DFT results

Calculations on CsGeTaS5 [P-1] (at 2 GPa) with r2SCAN yield a volume of 25 Å³ per atom.
Calculations on Mg2Zn3SSe4 [R3m] with PBEsol yield a volume of 23 Å³ per atom.
With PET-OMat-S (machine-learned potential), we obtain for WCrNi [Imma] a volume of 13 Å³ per atom.
With PBEsol, we obtain for monoclinic In8N4P2SbAs [Cm] a volume of 21 Å³ per atom.
Calculations on Tl2WBr6 [Fm-3m] (-2% biaxial strain in the (111) plane) with HSE06 (remark: doubtful: the cell isn't fully relaxed) yield a volume of 32 Å³ per atom.
Calculations on triclinic C15H10O2 [P-1] with r²SCAN+D3(BJ)-ATM yield a volume of 9 Å³ per atom. Experiment gives it a volume of 9.78 Å³/atom (296 K, diffraction).
With N12, we obtain for cubic indium nickel oxide InNi7O12 [Im-3] (remark: doubtful) a volume of 9 Å³ per atom.
Calculations on tetragonal In2NP [P4/nmm] (pressurized to 2 GPa) with PBEsol yield a volume of 17 Å³ per atom.
With r2SCAN, we obtain for cubic cesium rubidium copper hydride CsRbCu2H4 [F-43m] a volume of 15 Å³ per atom.
With r2SCAN, we obtain for TiRhCu [Cmcm] a volume of 14 Å³ per atom.
Calculations on cubic intermetallic Ag4PbBi [F-43m] with HSE06 yield a volume of 22 Å³ per atom.
With r2SCAN, we obtain for tetragonal copper beryllium selenide CuBeSe2 [I-42d] (uniaxial strain ε = +0.5% along [110]) a volume of 19 Å³ per atom.
With PBEsol, we obtain for Nb4CrMoB4 [P4/m] a volume of 12 Å³ per atom.
With r²SCAN+D3(BJ), we obtain for monoclinic WTaSSe3 [C2/m] a volume of 21 Å³ per atom.
Calculations on orthorhombic intermetallic RuNi6Pd2 [Immm] with PET-OMat-S (machine-learned potential) yield a volume of 12 Å³ per atom.
Calculations on Mg3Y4Ga [P4/mmm] (+3% biaxial strain in the (001) plane) with r2SCAN yield a volume of 27 Å³ per atom.
With SevenNet-0 (machine-learned potential), we obtain for rhombohedral intermetallic CoCu2Al4 [R-3m] a volume of 14 Å³ per atom.
With PBEsol, we obtain for tetragonal La2Ni2SnSiC2 [P4mm] a volume of 17 Å³ per atom.
Calculations on tetragonal intermetallic Ta8V [I4/mmm] with MACE-MPA-0 (machine-learned potential) yield a volume of 18 Å³ per atom.
With PBEsol, we obtain for Si3Ge4 [C2/m] (at 1 GPa) a volume of 21 Å³ per atom.
Calculations on Ga6Al2Se5S3 [P3m1] (at 4 GPa) with LDA yield a volume of 21 Å³ per atom.
Calculations on Au2Pb3 [P63/mmc] (+0.5% biaxial strain in the (0001) plane) with PET-MAD-S 1.6 (machine-learned potential) yield a volume of 27 Å³ per atom.
Calculations on cubic MgBe3Po4 [P-43m] with HSE06 yield a volume of 28 Å³ per atom.
With rev-vdW-DF2, we obtain for hexagonal CuAgSi4N6 [P-6m2] a volume of 11 Å³ per atom.
With r2SCAN, we obtain for hexagonal rhodium boride RhB [P63/mmc] a volume of 10 Å³ per atom.
Calculations on cubic cesium lead mercury chloride Cs2PbHgCl6 [Fm-3m] (uniaxial strain ε = -1.2% along [111]) with PBEsol yield a volume of 32 Å³ per atom.
With r2SCAN, we obtain for rhombohedral lithium vanadium lead oxide LiVPb2O6 [R3] a volume of 13 Å³ per atom.
Calculations on monoclinic lead tin magnesium telluride PbSnMgTe3 [C2/m] (57% unlike-species pairs, C2 ordering) with MACE-MPA-0 (machine-learned potential) yield a volume of 32 Å³ per atom.
With PBEsol+D3, we obtain for tetragonal Au2GaAsSe4 [I-4] a volume of 26 Å³ per atom.
Calculations on Sc3AsSeS [Imm2] with PBEsol yield a volume of 19 Å³ per atom.
With r²SCAN+rVV10, we obtain for Co5Ni [Cmmm] (-0.8% uniaxial strain along [100]) a volume of 11 Å³ per atom.
Calculations on Li2ScAlO4 [R-3m] with PBEsol yield a volume of 11 Å³ per atom.